{"compound": "monoclinic CuC5N3H4S", "space_group": "P2_1", "system": "-1% equibiaxial strain in (001)", "method": "PBE+D3(BJ)", "unit-cell edge length a [Å]": 3.699, "b lattice parameter [Å]": 10.45, "length of lattice vector c [Å]": 8.250, "calculated density [g cm⁻³]": 2.119, "average nearest-neighbor distance ⟨dNN⟩ [Å]": 1.234, "shortest bond length from Cu to its first coordination sphere [Å]": 1.883}
{"compound": "trigonal Hf2ZrS5Se", "space_group": "P3m1", "method": "PBE+D3(BJ)", "unit-cell edge length a [Å]": 3.632, "length of lattice vector c [Å]": 17.39, "calculated density [g cm⁻³]": 5.746, "average nearest-neighbor distance ⟨dNN⟩ [Å]": 2.560}
{"compound": "hexagonal V4CP2", "space_group": "P-62m", "system": "under uniaxial strain of -4.5% in the [11-20] direction", "experimental value": "unstrained V4CP2 (P-62m): a = 9.567, c = 3.166 Å (X-ray diffraction)", "method": "DFT-PBE", "unit-cell edge length a [Å]": 9.513, "length of lattice vector c [Å]": 3.206, "calculated density [g cm⁻³]": 5.673, "average nearest-neighbor distance ⟨dNN⟩ [Å]": 2.111, "shortest bond length from C to its first coordination sphere [Å]": 1.973, "longest center-to-vertex distance in the C coordination polyhedron [Å]": 2.103}
{"compound": "monoclinic ordered PtNiGe0.75Si1.25", "space_group": "Pm", "method": "DFT-PBEsol", "unit-cell edge length a [Å]": 5.415, "b lattice parameter [Å]": 3.500, "length of lattice vector c [Å]": 11.72, "calculated density [g cm⁻³]": 10.27, "average nearest-neighbor distance ⟨dNN⟩ [Å]": 2.358, "β angle of the conventional unit cell [degrees]": 90.29}
{"compound": "orthorhombic TaTi2VSi4", "space_group": "Pmmm", "system": "-2.4% equibiaxial strain in (001)", "method": "DFT-PBE", "unit-cell edge length a [Å]": 3.441, "b lattice parameter [Å]": 4.321, "length of lattice vector c [Å]": 7.663, "calculated density [g cm⁻³]": 6.411, "average nearest-neighbor distance ⟨dNN⟩ [Å]": 2.554, "shortest bond length from Si to its first coordination sphere [Å]": 2.531}
{"compound": "LiO4Br", "system": "atomically thin sheet", "method": "DFT-PBEsol", "unit-cell edge length a [Å]": 4.408, "average nearest-neighbor distance ⟨dNN⟩ [Å]": 1.703, "thickness between the outermost atoms [Å]": 1.903}
{"compound": "trigonal ordered Cd0.25Hg0.25Zn0.5S", "space_group": "P3m1", "system": "P = 8 GPa", "method": "DFT-PBE", "unit-cell edge length a [Å]": 3.846, "length of lattice vector c [Å]": 13.02, "calculated density [g cm⁻³]": 5.694, "average nearest-neighbor distance ⟨dNN⟩ [Å]": 2.348, "shortest bond length from Zn to its first coordination sphere [Å]": 2.271, "longest center-to-vertex distance in the Zn coordination polyhedron [Å]": 2.327}
{"compound": "rhombohedral ordered Sc0.6In0.4N", "space_group": "R-3m", "method": "DFT-PBE", "unit-cell edge length a [Å]": 3.264, "length of lattice vector c [Å]": 39.33, "calculated density [g cm⁻³]": 5.966, "average nearest-neighbor distance ⟨dNN⟩ [Å]": 2.276}
{"compound": "orthorhombic MgSnO2", "space_group": "Imma", "system": "under uniaxial strain of -2.4% in the [010] direction", "method": "r2SCAN+D3(BJ)", "unit-cell edge length a [Å]": 5.449, "b lattice parameter [Å]": 5.391, "length of lattice vector c [Å]": 8.816, "calculated density [g cm⁻³]": 4.489, "average nearest-neighbor distance ⟨dNN⟩ [Å]": 2.026, "shortest bond length from Mg to its first coordination sphere [Å]": 1.974}
{"compound": "alpha-cesium fluorosulfite", "system": "-1% equibiaxial strain in (001)", "experimental value": "CsSO2F (Pnma): a = 7.91, b = 6.661, c = 7.989 Å (powder, on the paper's own axes)", "method": "DFT-PBEsol", "unit-cell edge length a [Å]": 8.778, "b lattice parameter [Å]": 6.256, "length of lattice vector c [Å]": 7.893, "calculated density [g cm⁻³]": 3.310, "average nearest-neighbor distance ⟨dNN⟩ [Å]": 1.852, "shortest bond length from F to its first coordination sphere [Å]": 1.753}
{"compound": "Mn3TeO6", "space_group": "R-3", "experimental value": "a = 8.867, c = 10.673 Å (293 K, diffraction), density 5.19 g/cm³ (Mg3TeO6 type, pycnometry)", "method": "DFT-PBEsol", "unit-cell edge length a [Å]": 8.824, "length of lattice vector c [Å]": 10.69, "calculated density [g cm⁻³]": 5.366, "average nearest-neighbor distance ⟨dNN⟩ [Å]": 1.994, "shortest bond length from O to its first coordination sphere [Å]": 1.958, "longest center-to-vertex distance in the O coordination polyhedron [Å]": 2.384}
{"compound": "orthorhombic Fe2Co2PtNi7", "space_group": "Pmm2", "method": "DFT-PBE", "unit-cell edge length a [Å]": 3.571, "b lattice parameter [Å]": 3.626, "length of lattice vector c [Å]": 10.62, "calculated density [g cm⁻³]": 10.09, "average nearest-neighbor distance ⟨dNN⟩ [Å]": 2.489, "shortest bond length from Co to its first coordination sphere [Å]": 2.467}
{"compound": "trigonal Mo3VS7Se", "space_group": "P3m1", "system": "-1% equibiaxial strain in (0001)", "method": "rev-vdW-DF2", "unit-cell edge length a [Å]": 3.152, "length of lattice vector c [Å]": 24.68, "calculated density [g cm⁻³]": 5.024, "average nearest-neighbor distance ⟨dNN⟩ [Å]": 2.399, "shortest bond length from Se to its first coordination sphere [Å]": 2.521, "longest center-to-vertex distance in the Se coordination polyhedron [Å]": 2.521}
{"compound": "tetragonal Cd6ZnS7", "space_group": "I-4m2", "system": "-1% equibiaxial strain in (110)", "method": "DFT (LDA)", "unit-cell edge length a [Å]": 4.033, "length of lattice vector c [Å]": 39.76, "calculated density [g cm⁻³]": 4.954, "average nearest-neighbor distance ⟨dNN⟩ [Å]": 2.456, "shortest bond length from Cd to its first coordination sphere [Å]": 2.489, "longest center-to-vertex distance in the Cd coordination polyhedron [Å]": 2.492}
{"compound": "monoclinic AuAlCl4", "space_group": "C2/m", "system": "P = 3 GPa", "method": "PBE+D3(BJ)", "unit-cell edge length a [Å]": 11.00, "b lattice parameter [Å]": 3.379, "length of lattice vector c [Å]": 6.801, "calculated density [g cm⁻³]": 4.964, "average nearest-neighbor distance ⟨dNN⟩ [Å]": 2.375, "shortest bond length from Al to its first coordination sphere [Å]": 2.283}
{"compound": "tetragonal V2MoS6", "space_group": "P4_2/mnm", "system": "P = 15 GPa", "method": "DFT-r2SCAN", "unit-cell edge length a [Å]": 5.560, "length of lattice vector c [Å]": 9.342, "calculated density [g cm⁻³]": 4.487, "average nearest-neighbor distance ⟨dNN⟩ [Å]": 2.222, "shortest bond length from Mo to its first coordination sphere [Å]": 2.312, "longest center-to-vertex distance in the Mo coordination polyhedron [Å]": 2.396}
{"compound": "orthorhombic ordered In0.625Sc0.375N", "space_group": "Cmm2", "system": "+1.5% equibiaxial strain in (010)", "method": "DFT-PBEsol", "unit-cell edge length a [Å]": 7.100, "b lattice parameter [Å]": 6.913, "length of lattice vector c [Å]": 9.950, "calculated density [g cm⁻³]": 5.583, "average nearest-neighbor distance ⟨dNN⟩ [Å]": 2.130, "shortest bond length from N to its first coordination sphere [Å]": 2.097}
{"compound": "trigonal HfTi2N3", "space_group": "P-3m1", "system": "+1.6% equibiaxial strain in (11-20)", "method": "DFT-PBEsol", "unit-cell edge length a [Å]": 3.089, "length of lattice vector c [Å]": 7.535, "calculated density [g cm⁻³]": 8.543, "average nearest-neighbor distance ⟨dNN⟩ [Å]": 2.149, "shortest bond length from Hf to its first coordination sphere [Å]": 2.207, "longest center-to-vertex distance in the Hf coordination polyhedron [Å]": 2.227}
{"compound": "Mn2AlO3F", "space_group": "Pnma", "method": "PBE+U", "unit-cell edge length a [Å]": 10.34, "b lattice parameter [Å]": 3.302, "length of lattice vector c [Å]": 10.84}
{"compound": "orthorhombic Ag2CuSn", "space_group": "Pmm2", "system": "-1.6% equibiaxial strain in (001)", "method": "DFT-PBEsol", "unit-cell edge length a [Å]": 4.521, "b lattice parameter [Å]": 5.805, "length of lattice vector c [Å]": 5.081, "calculated density [g cm⁻³]": 9.912, "average nearest-neighbor distance ⟨dNN⟩ [Å]": 2.800, "shortest bond length from Sn to its first coordination sphere [Å]": 2.799}
{"compound": "rhombohedral ScInO3", "space_group": "R-3c", "method": "DFT-PBE", "unit-cell edge length a [Å]": 5.552, "length of lattice vector c [Å]": 14.25, "calculated density [g cm⁻³]": 5.439, "average nearest-neighbor distance ⟨dNN⟩ [Å]": 2.073}
{"compound": "Tl3AsSe3", "space_group": "R3m", "system": "at 1 GPa", "experimental value": "Tl3AsSe3 (R3m) at ambient pressure: a = 9.87, c = 7.094 Å (single crystal, single-crystal X-ray diffraction), density 7.83 g/cm³", "method": "DFT-r2SCAN", "unit-cell edge length a [Å]": 9.914, "length of lattice vector c [Å]": 7.107, "calculated density [g cm⁻³]": 7.617, "average nearest-neighbor distance ⟨dNN⟩ [Å]": 2.720, "shortest bond length from Tl to its first coordination sphere [Å]": 3.152, "longest center-to-vertex distance in the Tl coordination polyhedron [Å]": 3.958}
{"compound": "LaScS3", "space_group": "Pnma", "system": "-0.75% biaxial strain in the (010) plane", "method": "DFT-PBEsol", "unit-cell edge length a [Å]": 7.105, "b lattice parameter [Å]": 9.571, "length of lattice vector c [Å]": 6.409, "calculated density [g cm⁻³]": 4.268, "average nearest-neighbor distance ⟨dNN⟩ [Å]": 2.582, "shortest bond length from La to its first coordination sphere [Å]": 2.833}
{"compound": "monoclinic NbNiGe2Si2", "space_group": "C2", "system": "P = 20 GPa", "method": "DFT-PBEsol", "unit-cell edge length a [Å]": 4.529, "b lattice parameter [Å]": 7.865, "length of lattice vector c [Å]": 4.863, "calculated density [g cm⁻³]": 7.524, "average nearest-neighbor distance ⟨dNN⟩ [Å]": 2.541, "shortest bond length from Ge to its first coordination sphere [Å]": 2.546}